Crystal	Symmetry	Theory	Remark	Formation energy per atom [eV/atom]	experimental value
Heusler MnNi2Sb	Fm-3m	GGA-PBE	-	-0.13	-
WTiNb2O8	Cm, monoclinic	LDA	doubtful: it includes the strain energy of another functional's geometry	-2.73	-
InYP2	P4/mmm, tetragonal	SevenNet-l3i5 (machine-learned potential)	-	-0.77	-
NiCoGe2Si2	R-3m, rhombohedral	GGA-PBEsol	-	-0.38	-
ScB5P6	P-62m, hexagonal	PBE+D3(BJ)	-	0.20	-
YSc3InN5	R3m	r2SCAN+rVV10	doubtful: it includes the strain energy of another functional's geometry	-1.76	-
TaInS2Se2	Pm, monoclinic	PBE+D3(BJ)	-	-0.66	-
Ti3Hf4N7	C2/m, monoclinic	SCAN	doubtful: it includes the strain energy of another functional's geometry	-1.97	-
BSbO4	P6422	PBEsol+D3	-	-1.39	-
CSi2	Imm2, orthorhombic	SevenNet-l3i5 (machine-learned potential)	-	0.09	-
Al5Co3Ru2	P-6m2, hexagonal	PET-OMat-S (machine-learned potential)	-	0.05	-
CoRh	P-6m2, hexagonal	GGA-PBEsol	-	0.07	-
ZnSiO3	R32	PBE+D3(BJ)	doubtful: it includes the strain energy of another functional's geometry	-2.05	ZnSiO3 (phase not stated): formation enthalpy = -1260 kJ/mol (298 K)
AlFeBi2O6	P4/mmm, tetragonal	GGA-PBE	-	-1.52	-
tetragonal PbTiO3	P4mm	LDA	-	-2.59	formation enthalpy = -1191 kJ/mol (single crystal, 298 K, Knudsen effusion mass spectrometry with DSC heat capacities)
Co7Ta3W3	R3m, rhombohedral	PET-OMat-S (machine-learned potential)	-	-0.15	-